When FeCd$_2$Ag (space group P4/mmm) ((001)-plane biaxial strain: +1%) is calculated with PBEsol, the lowest Γ-point phonon frequency excluding acoustic modes (imaginary reported as negative) is 83.58 cm^-1. When KrH$_2$ (space group P4$_2$/mnm) is calculated with rVV10, the atomic volume is 25.0 Å³ per atom. In experiments on unstrained HfB2 (P6/mmm), the volume is 9.90 Å³/atom (diffraction). We ran rSCAN on AlB2-type HfB2 (space group P6/mmm) (+1% uniaxial strain along [1-100]) and found that its atomic volume is 9.9 Å³ per atom. When LaBiO2Se (space group I4mm) is calculated with r2SCAN, the static k value is 41.6. We ran SCAN+rVV10 on TiTaZn$_2$ (space group P4/mmm) (remark: doubtful: it includes the strain energy of another functional's geometry) and found that its E$_{form}$ is -0.19 eV per atom. We ran r2SCAN on SbB$_3$O$_6$ (space group C2) (remark: doubtful: two programs disagree under PBEsol) and found that its lattice parameter a is 7.138 Å and its unit cell dimension b is 4.991 Å. We ran r²SCAN+SOC on BaPtZnIn (space group R3m) (+0.75% uniaxial deformation along [0001]) and found that its atomic volume is 26.7 Å³ per atom. We ran PET-MAD-S 1.6 (machine-learned potential) on Sn$_9$Si (space group R3m) (under biaxial strain of +3% in the (0001) plane, other dimensions fixed) and found that its ΔE vs. the undeformed cell is 17.88 meV per atom and its mean in-plane normal stress in the tension-positive convention is 2.644 GPa. When HgSnSe (space group Cmme) is calculated with rVV10, the E$_{form}$ is -0.29 eV per atom. When BaAl$_2$H$_2$ (space group P$\bar{3}$m1) is calculated with HSE06 (remark: without LO-TO splitting), the highest-frequency Γ mode without LO–TO splitting is 1466 cm^-1. When Au$_5$InAl$_4$ (space group P4/mmm) is calculated with PBEsol (remark: without LO-TO splitting), the highest-frequency Γ mode without LO–TO splitting is 278 cm^-1. We ran HSE06+D3(BJ) on CuCl$_3$ (space group C2/m) (-3.6% strain along [001], no Poisson relaxation) and found that its max. atomic spin moment m$_s$ is 0.774 μB. We ran r2SCAN on SrRh$_2$Ge$_2$ (space group I4/mmm) and found that its (ρλ)_c is 16.66 10⁻¹⁶ Ω m². We ran PBEsol+SOC on HfPtS3Te (space group P3m1) and found that its computed energy band gap is 0.00 eV. We ran HSE06 on ZrSi$_2$C$_3$ (space group Imm2) and found that its atomic volume is 12.1 Å³ per atom. We ran PBEsol on RbCdSbBr3Cl3 (space group P1, triclinic) (-0.8% uniaxial deformation along [100]) and found that its ΔE vs. the undeformed cell is 0.079 meV per atom and its uniaxial tensile stress (negative in compression) is -0.098 GPa. We ran HSE06 on half-Heusler ErPtBi (fixed ErPtSb cell) (remark: doubtful: the run may have ended in a false, metastable or unconverged electronic or spin state) and found that its electronic density of states near the Fermi level (within about 0.2 eV) is 2.232 states/eV per atom, its spin polarisation in the vicinity of the Fermi level is -97.06 % and its max. atomic spin moment m$_s$ is 2.898 μB. When Cu$_3$Si$_2$ (space group C2/m) is calculated with HSE06 (remark: doubtful: it includes the strain energy of another functional's geometry), the E$_{form}$ is 0.10 eV per atom. Experiment gives Bi2Te2S (R-3m) a band gap of 0.22 eV (polycrystal, from the Seebeck coefficient against temperature). When tetradymite (Bi2Te2S) (space group R-3m) is calculated with HSE06+D3(BJ), the computed direct band gap is 0.448 eV. When ordered ZnS<sub>0.25</sub>Se<sub>0.25</sub>Te<sub>0.5</sub> (space group #156) is calculated with r²SCAN+SOC, the electron effective mass m* is 0.15 mₑ. When Li$_2$CdSn (space group F$\bar{4}$3m) is calculated with PET-MAD-S 1.6 (machine-learned potential), the bulk modulus K is 42 GPa. We ran N12 on MgTiGa$_6$ (space group P4/mmm) and found that its electronic density of states near the Fermi level (within about 0.2 eV) is 0.391 states/eV per atom. When RbBrF$_2$ (space group P6$_3$/mmc) is calculated with r2SCAN, the lattice parameter a is 4.609 Å, the c-axis lattice parameter is 11.75 Å, the theoretical density is 3.124 g/cc, the mean nearest-neighbour distance is 2.190 Å, the shortest bond length from Br to its first coordination sphere is 1.977 Å and the longest Br bond length in the first coordination shell is 1.977 Å. We ran PBEsol on Ca$_2$CdTe$_2$S (space group Immm) (fixed Ca$_2$MgTe$_2$S cell) and found that its lowest Γ-point phonon frequency excluding acoustic modes (imaginary reported as negative) is -76.27 cm^-1, its average high-frequency dielectric constant is 7.953 and its polarization-averaged long-wavelength refractive index is 2.820.